When hcp Hf in P63/mmc, hexagonal (+4.5% shear strain between [0001] and [11-20]) is calculated with GGA-PBE (remark: without LO-TO splitting), the top optical phonon is 102 cm-1.
When GeSiC2 in R3m, rhombohedral (+1% biaxial strain in the (0001) plane) is calculated with GGA-PBEsol (remark: without LO-TO splitting), the top optical phonon is 921 cm-1.
When L11 PtCu in R-3m (+4.5% uniaxial strain along [0001]) is calculated with GGA-PBEsol (remark: without LO-TO splitting), the top optical phonon is 208 cm-1.
We ran DFT-LDA on ZrHg3 in Pm-3m (remark: without LO-TO splitting) and found that its top optical phonon is 141 cm-1.
In experiments on unstrained MoP (P-6m2), the highest zone-centre phonon is 409 cm⁻¹ (single crystal, Raman at room temperature). When WC-type MoP (-1% uniaxial strain along [11-20]) is calculated with PET-OMAD-S (machine-learned potential) (remark: without LO-TO splitting), the top optical phonon is 402 cm-1.
We ran PET-OMat-S (machine-learned potential) on ScInAlN3 in P3m1, trigonal (+1% uniaxial strain along [0001]) (remark: without LO-TO splitting) and found that its top optical phonon is 638 cm-1.
When CdHgS2 in P3m1, trigonal is calculated with PET-OMAD-S (machine-learned potential) (remark: without LO-TO splitting), the top optical phonon is 290 cm-1.
When AlB2N2P in P3m1, trigonal is calculated with GGA-PBEsol (remark: without LO-TO splitting), the top optical phonon is 1040 cm-1.
We ran GGA-PBEsol on LiBGeS4 in I-4, tetragonal (remark: without LO-TO splitting) and found that its top optical phonon is 670 cm-1.
In experiments on Cs2PtC2 (P-3m1), the highest zone-centre phonon is 1835 cm⁻¹ (powder, Raman). We ran GGA-PBEsol on Cs2PtC2 in P-3m1 (remark: without LO-TO splitting) and found that its top optical phonon is 1797 cm-1.
As measured, unstrained GaAs (F-43m) has a highest zone-centre phonon of 269 cm⁻¹ (far-infrared ellipsometry). We ran GGA-PBEsol on zinc-blende GaAs in F-43m, cubic (-1.5% biaxial strain in the (111) plane) (remark: without LO-TO splitting) and found that its top optical phonon is 277 cm-1.
Experimentally, LiF (Fm-3m) has a highest zone-centre phonon of 305.2 cm⁻¹. We ran GGA-PBE on B1 LiF (remark: without LO-TO splitting) and found that its top optical phonon is 270 cm-1.
When HgZnSe2 in R3m, rhombohedral is calculated with GGA-PBEsol (remark: without LO-TO splitting), the top optical phonon is 209 cm-1.
When rock-salt ScS in Fm-3m (at 4 GPa) is calculated with DFT-LDA (remark: without LO-TO splitting), the top optical phonon is 362 cm-1.
Experiment gives InAs (P63mc) a highest zone-centre phonon of 217.2 cm⁻¹ (nanostructure, 78 K, Raman scattering). We ran GGA-PBEsol on wurtzite InAs in P63mc (remark: without LO-TO splitting) and found that its top optical phonon is 211 cm-1.
When TiWCuNi in F-43m, cubic is calculated with EAM (force field) (remark: without LO-TO splitting), the top optical phonon is 279 cm-1.
When wurtzite MgSe in P63mc (at 1.5 GPa) is calculated with GGA-PBEsol (remark: without LO-TO splitting), the top optical phonon is 300 cm-1.
We ran GGA-PBEsol on Li2RhIn in F-43m, cubic (remark: without LO-TO splitting) and found that its top optical phonon is 394 cm-1.
We ran GGA-PBEsol on HfTi3N2 in Amm2 (remark: without LO-TO splitting) and found that its top optical phonon is 629 cm-1.
When VTaNb2C4 in I-4m2 is calculated with PET-OMAD-S (machine-learned potential) (remark: without LO-TO splitting), the top optical phonon is 683 cm-1.
We ran PET-OMAD-S (machine-learned potential) on NaSnP in P63mc, hexagonal (remark: without LO-TO splitting) and found that its top optical phonon is 313 cm-1.
In the lab, LiI (Fm-3m) shows a highest zone-centre phonon of 144 cm⁻¹ (film, far-infrared transmission). When cubic LiI (-2% uniaxial strain along [001]) is calculated with GGA-PBEsol (remark: without LO-TO splitting), the top optical phonon is 205 cm-1.
We ran r²SCAN on TaW3 in Cmmm (remark: without LO-TO splitting) and found that its top optical phonon is 212 cm-1.
We ran PET-OMat-S (machine-learned potential) on Y2C in R-3m, rhombohedral (-3% uniaxial strain along [0001]) (remark: without LO-TO splitting) and found that its top optical phonon is 376 cm-1.
When Co2P in Fm-3m, cubic is calculated with GGA-PBE (remark: without LO-TO splitting), the top optical phonon is 399 cm-1.
When hexagonal close-packed Re is calculated with SevenNet-l3i5 (machine-learned potential) (remark: without LO-TO splitting), the top optical phonon is 197 cm-1.
When Sr2NCl in R-3m, rhombohedral is calculated with PET-OMAD-S (machine-learned potential) (remark: without LO-TO splitting), the top optical phonon is 372 cm-1.
Experimentally, unstrained BN (zinc blende, F-43m) has a highest zone-centre phonon of 1055 cm⁻¹ (UV Raman). When BN in F-43m (+3% biaxial strain in the (110) plane) is calculated with GGA-PBEsol (remark: without LO-TO splitting), the top optical phonon is 1033 cm-1.
Experiment gives unstrained SnS2 (P-3m1) a highest zone-centre phonon of 339 cm⁻¹ (single crystal, room-temperature far-infrared reflectivity). When 1T-SnS2 (-1% biaxial strain in the (0001) plane) is calculated with PBE+D3(BJ) (remark: without LO-TO splitting), the top optical phonon is 340 cm-1.
When half-Heusler MgCuSb in F-43m, cubic is calculated with GGA-PBEsol (remark: without LO-TO splitting), the top optical phonon is 217 cm-1.
When hcp Tl is calculated with GGA-PBEsol (remark: without LO-TO splitting), the top optical phonon is 90 cm-1.
When W7Ta in Pm-3, cubic is calculated with GFN1-xTB (tight binding) (remark: without LO-TO splitting), the top optical phonon is 401 cm-1.